crystal & symmetry & case & theory & remark & result & lab value \\
\hline
InAlO$_3$ & R3 & - & r2SCAN & - & electron effective mass 0.29 electron masses & - \\
body-centered cubic molybdenum & - & - & r2SCAN & - & bulk modulus 272 GPa & bulk modulus = 272.5 GPa (300 K) \\
strontium stannate (SrSnO$_3$) & Cmcm & at p = 7.5 GPa & rigid-ion Morse (force field) & - & volume 13 Å³ per atom & SrSnO3 (Pnma) at ambient pressure: volume = 13.07 Å³/atom (diffraction) \\
NaCdHBr2 & Pmmm & at 5 GPa & PET-OMat-S (machine-learned potential) & - & volume 21 Å³ per atom & - \\
Ga2PCl & Pmn21 & - & r2SCAN & doubtful: it includes the strain energy of another functional's geometry & formation energy -0.5 eV per atom & - \\
AlGaP$_2$ & P$\bar{4}$m2 & - & PBE & - & lattice constant a 3.896 Å; lattice constant c 5.499 Å; density 3.156 g/cm³; mean distance to the nearest neighbour 2.382 Å & - \\
In2Ga2AlAs5 & Cm & - & r2SCAN & - & shortest distance from In to its first shell of neighbours 2.604 Å; longest distance from In to its first shell of neighbours 2.640 Å & - \\
Li$_2$BiNbO$_6$ & R3 & ε_[0001] = +1%, uniaxial & PET-OMat-S (machine-learned potential) & - & volume 12 Å³ per atom & - \\
Co$_4$C$_2$AsCl & P$\bar{6}$m2 & at p = 4 GPa & r2SCAN & - & density of states within about 0.2 eV of the Fermi level 0.385 states/eV per atom & - \\
TiZrTaV & Pmm2 & - & PBEsol & - & density of states within about 0.2 eV of the Fermi level 1.479 states/eV per atom; mean Fermi velocity 3.042 10⁵ m/s & - \\
YScInN3 & I4mm & - & PET-OMAD-S (machine-learned potential) & - & bulk modulus 170 GPa & - \\
orthorhombic platinum monogermanide & - & - & PET-OMAD-S (machine-learned potential) & - & volume 16 Å³ per atom & volume = 16.08 Å³/atom (diffraction) \\
InF3 & R-3c & - & revTPSS & - & calculated band gap 4.5 eV & band gap = 8.2 eV \\
Ga$_3$Al$_3$As$_5$Sb & P3m1 & +1.5% equibiaxial strain in (10$\bar{1}$0) & SevenNet-l3i5 (machine-learned potential) & - & energy relative to the unstrained cell 3.698 meV/atom; mean in-plane stress, positive in tension 1.577 GPa & - \\
MgGeO3 & C2/m & +3% biaxial strain in the (001) plane & PBEsol & - & longest distance from Ge to its first shell of neighbours 1.749 Å; strain normal to the (001) plane -2.732 % & - \\
Pb3Ge5S3Se5 & - & sheet, on the lattice of Sn3Ge5S3Se5 & r2SCAN+rVV10 & doubtful & ionization energy 5.1 eV & - \\